Simulation summary

Mo2SnS2Se4 (P3m1) by rVV10 => min. optical phonon freq. at Γ (imag. as negative) -57.06 1/cm
Sc3VO4Br4 (Fmm2), at 1.5 GPa by HSE06+D3(BJ) => min. optical phonon freq. at Γ (imag. as negative) 56.06 1/cm
BiTeBr (P6₃mc) by rev-vdW-DF2 => min. optical phonon freq. at Γ (imag. as negative) 18.08 1/cm, lattice thermal conductivity at 300 K, averaged over x, y and z 2.140 W/(m K), lattice thermal conductivity perpendicular to the c axis at 300 K 2.871 W/(m K), mean phonon thermal conductivity κ_ph at 300 K, excluding phonon-isotope scattering 2.153 W/(m K); vs lab value: BiTeBr (P3m1): thermal conductivity 1.3 W/(m K) (295 K, less the electrons' part, experimental lattice part)
fergusonite TaLuO₄ (C2/c), (001) in-plane biaxial strain of -0.8% by r2SCAN => min. optical phonon freq. at Γ (imag. as negative) 108.4 1/cm, mean electronic dielectric constant ε_∞ 4.429, long-wavelength refractive index n_∞ averaged over polarisation directions 2.105; vs lab value: unstrained TaLuO4 (M'-type fergusonite, P2/a, P2/c): electronic permittivity 4.18 (ceramic, 300 K, infrared reflectivity fit)
Al₃MgSr (I-4m2) by PBEsol => min. optical phonon freq. at Γ (imag. as negative) 115.7 1/cm
Rb₂H₂Se (C2/c) by SevenNet-l3i5+D3(BJ) (machine-learned potential) => min. optical phonon freq. at Γ (imag. as negative) -192.3 1/cm
RbAgGaF5 (Pmmm) by r2SCAN+D4 => min. optical phonon freq. at Γ (imag. as negative) 35.08 1/cm, mean electronic dielectric constant ε_∞ 2.196, long-wavelength refractive index n_∞ averaged over polarisation directions 1.482
HfNbP (P-62m) by PET-MAD-S 1.6 (machine-learned potential) => min. optical phonon freq. at Γ (imag. as negative) 71.50 1/cm
Ni₃La₂Ge (P-6m2), (0001) in-plane biaxial strain of -0.5% by HSE06 => min. optical phonon freq. at Γ (imag. as negative) 72.67 1/cm
RhNa₂ (Fm-3m) by CHGNet 0.3.0 (machine-learned potential) => min. optical phonon freq. at Γ (imag. as negative) 130.6 1/cm
Al₂MgTe₄ (R-3m) by PET-MAD-S 1.6+D3(BJ) (machine-learned potential) => min. optical phonon freq. at Γ (imag. as negative) 32.65 1/cm, lattice thermal conductivity at 300 K, averaged over x, y and z 6.611 W/(m K), lattice thermal conductivity perpendicular to the c axis at 300 K 9.186 W/(m K), κ_L,c(300 K) 1.460 W/(m K), mean phonon thermal conductivity κ_ph at 300 K, excluding phonon-isotope scattering 6.961 W/(m K)
Ir₂Nb (Cmcm) by MACE-MPA-0 (machine-learned potential) => min. optical phonon freq. at Γ (imag. as negative) 101.4 1/cm
NaSrBi (F-43m) by PBEsol => min. optical phonon freq. at Γ (imag. as negative) 108.9 1/cm, extraordinary minus ordinary refractive index 0.000
ZnHg₃S₃Te (R3m) by Stillinger-Weber (force field) => min. optical phonon freq. at Γ (imag. as negative) 66.80 1/cm
InMo₃ (P4/mmm) by HSE12s => min. optical phonon freq. at Γ (imag. as negative) 124.9 1/cm
La₂Ca₃ (R-3m), at a pressure of 8 GPa by PBEsol => min. optical phonon freq. at Γ (imag. as negative) 27.64 1/cm
Al₂PtNi (P4/mmm), keeping the RuPtAl₂ lattice by r2SCAN => min. optical phonon freq. at Γ (imag. as negative) 106.3 1/cm
Pb2VO4 (I4/mmm) by SevenNet-l3i5 (machine-learned potential) => min. optical phonon freq. at Γ (imag. as negative) -113.2 1/cm
SnGaV₄C₂ (P-6m2) by r2SCAN => min. optical phonon freq. at Γ (imag. as negative) 85.40 1/cm
GaInPAs (Pmc2₁) by PBEsol => min. optical phonon freq. at Γ (imag. as negative) 49.74 1/cm, lattice thermal conductivity at 300 K, averaged over x, y and z 22.33 W/(m K), mean phonon thermal conductivity κ_ph at 300 K, excluding phonon-isotope scattering 22.50 W/(m K)
SnPbS₂ (Amm2) by r2SCAN+rVV10 => min. optical phonon freq. at Γ (imag. as negative) -91.77 1/cm
ZnHg₂SSe₂ (Imm2) by MACE-MPA-0 (machine-learned potential) => min. optical phonon freq. at Γ (imag. as negative) 27.20 1/cm
1T-HfSe2 (P-3m1), -1.6% uniaxial strain along [1-100] by rev-vdW-DF2 => min. optical phonon freq. at Γ (imag. as negative) 96.61 1/cm
Cu₃AuMg₂ (R-3m) by SevenNet-0 (machine-learned potential) => min. optical phonon freq. at Γ (imag. as negative) 56.77 1/cm